## monoclinic HfSn2SiO8 [#12]
PBE results
me*: 0.29 mₑ

## Ga4SeS3 [P3m1], -0.8% biaxial strain in the (0001) plane
PET-MAD-S 1.6+D3(BJ) (machine-learned potential) results
atomic volume: 21.9 A^3/atom

## monoclinic Fe3Co2 [#12], under biaxial strain of +2% in the (010) plane
PBE results
longest center-to-vertex distance in the Co coordination polyhedron: 2.493 Å
out-of-plane strain ε⊥ for the (010) orientation: -1.941 %

## CoPt3GeSi3 [Pm]
LDA results
density of states N(E) averaged over approximately EF ± 0.2 eV: 0.280 states/eV per atom

## orthorhombic Nb2CN [#25], under biaxial strain of -1% in the (100) plane
SevenNet-l3i5 (machine-learned potential) results
remark: without LO-TO splitting
highest phonon wavenumber at q = 0 (without LO–TO splitting): 602 cm⁻¹

## B2 RuGa [Pm-3m]
LDA results
enthalpy of formation: -0.32 eV/atom
expt.: formation enthalpy -70.8 kJ/mol, or -0.3669 eV/atom (powder, high-temperature direct synthesis calorimetry)

## cubic CsPbCl3 [Pm-3m], -0.8% biaxial strain in the (111) plane
PET-OMat-S (machine-learned potential) results
atomic volume: 37.5 A^3/atom
expt.: unstrained CsPbCl3 (Pm-3m): volume 35.22 Å³/atom (diffraction)

## orthorhombic CaF2, uniaxial [010] strain of -3%
PBE results
calculated minimum direct band gap: 7.843 eV
expt.: unstrained CaF2 (Fm-3m): smallest direct gap 12.1 eV (far-UV reflectance)